VMnAs (P4/nmm) (+1.5% biaxial strain in the (100) plane) was studied in PET-OMat-S (machine-learned potential), where its cell volume per atom equals 14 A^3/atom. Experiment gives unstrained VMnAs (P4/nmm) a volume of 14.97 Å³/atom (diffraction).

Within DFT (LDA), Ta<sub>3</sub>Pt<sub>2</sub>Nb (Pmc2<sub>1</sub>) is found to have a computed electronic band gap of 0.0 eV.

Within revPBE, Hf<sub>2</sub>BiKO<sub>6</sub> (Amm2) is found to have a harmonic average of the effective mass of holes over crystal directions of 1.866 m₀.

Within PET-OMat-S+D3(BJ) (machine-learned potential), Al<sub>2</sub>GaSc<sub>4</sub>N<sub>7</sub> (R3m) is found to have a min. optical phonon freq. at Γ (imag. as negative) of 85.78 1/cm.